Simulation summary

optB88-vdW run on Pb4Sn2P2O13 [Imm2] finished: enthalpy of formation = -1.6 eV per atom
PET-OMat-S (machine-learned potential) run on lutetium tantalate (LuTaO4) [P-4m2] finished: volume = 11 Å³ per atom; vs experiment: LuTaO4 (P2/c): volume = 11.92 Å³/atom (diffraction)